According to PBEsol, rhombohedral Li2Cd2NP (R3m, no. 160) has an a of 4.060 Å, a unit-cell parameter c of 19.41 Å, a calculated density of 5.100 g/cm3, an average nearest-neighbor distance of 2.328 Å, a smallest first-neighbour distance of cadmium of 2.300 Å and a distance from cadmium to the furthest atom in its first coordination sphere of 2.793 Å.
According to LAK, Re (Fm-3m) has a cell volume per atom of 15.0 Å³ per atom. When Re (P63/mmc) is measured, the volume is 14.71 Å³/atom (diffraction).
According to PBE, orthorhombic CsRbSiBrI5 (Imm2, no. 44) (+2.4% (001) biaxial strain) has an electron band mass of 0.43 mₑ.
At the PBEsol level, 2H-SiC (P63mc) (+2.4% biaxial strain in the (10-10) plane) shows a unit-cell parameter c of 5.172 Å, a calculated density of 3.088 g/cm3, an average nearest-neighbor distance of 1.893 Å, a smallest first-neighbour distance of carbon of 1.893 Å, a distance from carbon to the furthest atom in its first coordination sphere of 1.937 Å and a strain perpendicular to the (10-10) plane of -0.734 %. Measurements on unstrained SiC (2H wurtzite, P63mc) find a = 3.079, c = 5.053 Å (single crystal, X-ray diffraction) and a density of 3.2 g/cm³ (single crystal, X-ray density, X-ray diffraction).
According to mBJ, monoclinic InGa2AlO6 (Cm, no. 8) (+1.5% (001) biaxial strain) has a computed lowest direct band-gap energy E_dir of 4.400 eV.
According to GFN1-xTB (tight binding), trigonal ordered Ge0.125Si0.875C (P3m1, no. 156) has a bulk modulus B of 199 GPa.
At the PBE level, trigonal ordered HgS0.5Se0.5 (P3m1, no. 156) (+2.4% (0001) biaxial strain) shows a min. optical phonon freq. at Γ (imag. as negative) of 22.99 cm⁻¹.
According to PET-OMat-S+D3(BJ) (machine-learned potential), Mg6SSe3Te2 (P3m1) has a stiffness matrix element C44 of 9.82 GPa, a ν (Hill average) of 0.378, a polycrystalline longitudinal sound velocity of 4.275 km/s, a shear sound speed (polycrystalline) of 1.891 km/s and a Debye temperature (elastic) of 210.7 K.
According to PBE, cubic CaVO3 (Pm-3m, no. 221) (P = 12 GPa) has an average DOS within approximately ±0.2 eV of the Fermi level of 0.296 states/eV per atom and a spin polarization near the Fermi level of 13.59 %.
At the MACE-MPA-0 (machine-learned potential) level, tetragonal ZrVC2 (P4/mmm, no. 123) shows a cell volume per atom of 11.1 Å³ per atom.
According to PBEsol, CdZnS2 (P3m1) (+1% uniaxial strain along [0001]) has a mean ε_trans of -0.310 %.
At the WC level, orthorhombic ZrSb2 (Fddd, no. 70) shows an average DOS within approximately ±0.2 eV of the Fermi level of 0.672 states/eV per atom.
At the PBEsol level, orthorhombic AlTaS4 (Cmmm, no. 65) ([100] axis strained uniaxially by -2%) shows a distance from sulfur to the furthest atom in its first coordination sphere of 2.532 Å and a mean ε_trans of 0.301 %.
At the PBE level, Zr4S2Se3Te3 (P3m1) (remark: doubtful: it includes the strain energy of another functional's geometry) shows an enthalpy of formation of -1.07 eV/atom.
According to PBEsol, AlIn3O6 (Cm) has an electron band mass of 0.19 mₑ.
According to r2SCAN+rVV10, tetragonal CoPd2NiAl4 (I4mm, no. 107) has an average DOS within approximately ±0.2 eV of the Fermi level of 0.332 states/eV per atom, a spin polarization near the Fermi level of -11.68 % and a max. atomic spin moment ms of 1.357 μ_B.
According to MACE-MPA-0 (machine-learned potential), hexagonal Y4P2S3 (P-6m2, no. 187) has a Hill shear modulus of 25.17 GPa, a Hill Young's modulus EH of 67.39 GPa, a stiffness matrix element C11 of 115.5 GPa, a stiffness matrix element C12 of 66.02 GPa, a stiffness matrix element C13 of 37.09 GPa and a stiffness matrix element C33 of 118.3 GPa.
According to PBEsol, trigonal ordered Mg0.5Zn0.5O (P3m1, no. 156) (+1% (0001) biaxial strain) has a cell volume per atom of 12.0 Å³ per atom.
According to PBEsol, hexagonal NiFe (P-6m2, no. 187) (under +4.5% shear between [1-100] and [0001]) has an average nearest-neighbor distance of 2.440 Å, a smallest first-neighbour distance of iron of 2.440 Å and a distance from iron to the furthest atom in its first coordination sphere of 2.547 Å.
At the PBEsol level, Sn2GeSi7 (Imm2) shows a Debye temperature (elastic) of 410.9 K.
At the vdW-DF-C09 level, rhombohedral Li2SbNbO6 (R-3, no. 148) (remark: without LO-TO splitting) shows a highest-frequency Γ mode without LO–TO splitting of 804 cm⁻¹.
According to vdW-DF, trigonal GeGa4Te7 (P-3m1, no. 164) has an enthalpy of formation of -0.20 eV/atom.
At the GFN1-xTB (tight binding) level, rock-salt VN (Fm-3m) (remark: without LO-TO splitting) shows a highest-frequency Γ mode without LO–TO splitting of 350 cm⁻¹.
According to LDA, RuAl2 (I4/mmm) (remark: without LO-TO splitting) has a highest-frequency Γ mode without LO–TO splitting of 456 cm⁻¹.
At the PBE+D3 level, PbSiP2 (R3m) (remark: doubtful: it includes the strain energy of another functional's geometry) shows an enthalpy of formation of 0.04 eV/atom.
According to LDA, L11 NiCu (R-3m, no. 166) (remark: doubtful) has an average DOS within approximately ±0.2 eV of the Fermi level of 0.797 states/eV per atom.
According to r²SCAN, hexagonal Hf2Ti2AlN3 (P63/mmc, no. 194) (+2% (0001) biaxial strain) has a cell volume per atom of 12.8 Å³ per atom.
At the HSE06@PBE level, monoclinic Na5LiF6 (C2/m, no. 12) ([100] axis strained uniaxially by -1.5%) shows a computed E_gap of 8.51 eV.
According to PBEsol+D3, orthorhombic SrGa2Se4 (Cccm, no. 66) (+1.2% (010) biaxial strain) has a computed E_gap of 1.82 eV.
According to PBEsol, rhombohedral ScIn3O6 (R3, no. 146) (+1.6% (0001) biaxial strain) (remark: doubtful) has a harmonic mean of the directional hole effective masses of 2.130 mₑ.
At the LDA level, trigonal ordered Si0.5Ge0.5 (P3m1, no. 156) ([1-100] axis strained uniaxially by -1%) shows an a of 3.849 Å, a unit-cell parameter c of 19.23 Å, a calculated density of 4.040 g/cm3, an average nearest-neighbor distance of 2.364 Å, a smallest first-neighbour distance of germanium of 2.365 Å and a distance from germanium to the furthest atom in its first coordination sphere of 2.442 Å.
According to PBEsol, TaVN2 (P-6m2) has a calculated density of 11.24 g/cm3, an average nearest-neighbor distance of 2.114 Å, an a of 2.840 Å, a unit-cell parameter c of 5.495 Å and an average distance from the V site to its 6 nearest neighbors of 2.088 Å.